Task: estimate the r2SCAN+rVV10 result for Co2FeSi [Fm-3m].
Answer: magnetization M 1.50 μB/atom
As measured, it has a saturation moment per atom of 1.482 μB (powder, 4.2 K, SQUID magnetometry).

Q: What does diffusion Monte Carlo on cohesion (with LDA's fixed nodes) give for B3N3I2 [Cm]?
A: The cohesive energy E_coh from diffusion quantum Monte Carlo is 5.43 eV per atom.

Task: estimate the r2SCAN+rVV10 result for FeGa3O6 [P-6m2, #187].
Answer: modulus of rigidity (G) 75 GPa and Young's modulus (Y) 200 GPa

Task: estimate the DFT (r2SCAN) result for Ca5Zr3Ge6SiTeO28 [P1, #1].
Answer: volumetric mass density 5.07 g/cm³, ΔE vs. competing phases 32 meV per atom and cohesive energy per atom 5.73 eV per atom